Simulation summary

Crystal	Space group	Case	Functional	Result	lab value
brookite TiO2	Pbca	uniaxially strained by -0.5% along [010]	PBE	lattice constant a 5.188 Å; lattice constant b 9.218 Å; lattice constant c 5.515 Å; density 4.023 g/cm³; mean distance to the nearest neighbour 1.887 Å; shortest distance from Ti to its first shell of neighbours 1.866 Å	TiO2 (oP24, Pbca): a = 9.19 Å (on the paper's own axes); unstrained TiO2 (brookite, Pbca): density = 4.1 g/cm³ (specific gravity)
InBAl2P4	Pm	cell parameters taken from InBAl2As4	LDA	lowest optical phonon at the zone centre (negative if imaginary) 90.37 cm⁻¹	-
Al2ZnO4	R3m	-	PBE	volume 10.1 Å³/atom	Al2ZnO4 (Fd-3m): volume = 9.44 Å³/atom (diffraction)
La2ScAlO6	P-6m2	-	AM05	formation energy -3.39 eV/atom	-
Si2GeN4	P1	+0.5% uniaxial strain along [010]	GFN1-xTB (tight binding)	volume 11.9 Å³/atom	-
CuTlSe2	I-42d	-	PBEsol	lattice constant a 5.846 Å; lattice constant c 11.79 Å; density 7.024 g/cm³; mean distance to the nearest neighbour 2.467 Å; shortest distance from Tl to its first shell of neighbours 2.711 Å; longest distance from Tl to its first shell of neighbours 2.711 Å	a = 5.844, c = 11.65 Å (chalcopyrite, L.T., 298 K), density = 7.11 g/cm³ (chalcopyrite, L.T.)
Al4N3P	P-43m	-	r²SCAN	lowest optical phonon at the zone centre (negative if imaginary) 254.6 cm⁻¹	-
ilmenite-type ZnGeO3	-	P = 4.5 GPa	HSE06	calculated band gap 4.48 eV	-